Q: What does HSE06+D3 give for C4H10N4O2 (P-1) (at 4 GPa)?
A: The calculated electronic band gap is 6.45 eV.

Q: What does r2SCAN+SOC give for As4 Ca3 Hg2 (C2/m) (same cell size and shape as Ca3Zn2As4)?
A: The calculated electronic band gap is 0.00 eV.

Q: What does HISS give for C4H16Cl4FeN2 (P2_1/c) (at 0.5 GPa)?
A: The calculated electronic band gap is 5.16 eV.

Task: estimate the GW (G0W0@HSE06) result for Ge1 In1 S3 (C2/m) (at 1.5 GPa).
Answer: calculated electronic band gap 2.01 eV

Task: estimate the PBEsol result for O4 Pt1 Sn1 (Cmmm) (+1.5% (100) biaxial strain).
Answer: calculated electronic band gap 0.00 eV

Task: estimate the HSE06 result for As1 P2 Se6 Tl1 (P2_1).
Answer: calculated electronic band gap 1.70 eV

Q: What does HSE06+D3 give for C1 O2 (Pa-3) (at 1 GPa)?
A: The calculated electronic band gap is 8.69 eV.

Task: estimate the HISS+SOC result for Al1 Ga2 Lu1 Ni4 (R-3m).
Answer: calculated electronic band gap 0.00 eV

Q: What does PBEsol give for Al2 La1 O6 Ti1 (P-3m1) (same cell size and shape as LaLuAl2O6)?
A: The calculated electronic band gap is 0.00 eV.

Q: What does PBEsol give for Ca1 In2 Ir2 (P2_1/m)?
A: The calculated electronic band gap is 0.00 eV.

Task: estimate the HSEsol result for Hg3 S2 Se4 Zn3 (Cm).
Answer: calculated electronic band gap 0.98 eV

Task: estimate the HISS result for A15 Cr3Rh (Pm-3n) (+1.5% shear strain between [110] and [001]).
Answer: calculated electronic band gap 0.00 eV
Experiment gives unstrained Cr3Rh (A15, Pm-3n) a band gap of 0 eV (a metal, no gap).

Q: What does HSEsol give for Al1 Te1 Zr3 (Cmcm)?
A: The calculated electronic band gap is 0.00 eV.

Task: estimate the HSE06 result for Fe1 Ni4 Pt4 Ru1 (P4mm).
Answer: calculated electronic band gap 0.00 eV

Q: What does PBEsol give for Ga1 O4 Ta1 (P1)?
A: The calculated electronic band gap is 2.89 eV.
Experimentally, Ga1 O4 Ta1 (P2/c) has a band gap of 4.61 eV (powder, diffuse reflectance).

Task: estimate the PBEsol result for Ba1 Cu2 O2 (I4_1/amd).
Answer: calculated electronic band gap 1.26 eV

Q: What does HSE12s give for La1 Mg1 Ni2 P2 (P-3m1)?
A: The calculated electronic band gap is 0.00 eV.

Task: estimate the r2SCAN0 result for Bi2 O2 Se1 (I4/mmm) (uniaxial [100] strain of -0.75%).
Answer: calculated electronic band gap 2.06 eV

Q: What does evGW@r2SCAN give for Cl6 Mg1 Mn1 (P312)?
A: The calculated electronic band gap is 3.45 eV.

Q: What does HSE06 give for Ga1 In1 Nb2 Pd4 (Pmmm) (under +2.25% shear between [001] and [100])?
A: The calculated electronic band gap is 0.00 eV.

Q: What does HSE06@PBE give for La2Y3LuO9 (P3m1) (-2.4% uniaxial strain along [0001])?
A: The calculated electronic band gap is 5.67 eV.

Task: estimate the MS2 result for Cl2 I1 K1 Li2 (I-42m).
Answer: calculated electronic band gap 5.15 eV

Q: What does r²SCAN give for Cd2SnGeBi4 (Ama2)?
A: The calculated electronic band gap is 0.00 eV.

Task: estimate the HSE06+D3 result for C5H6N2O5 (P-1).
Answer: calculated electronic band gap 3.73 eV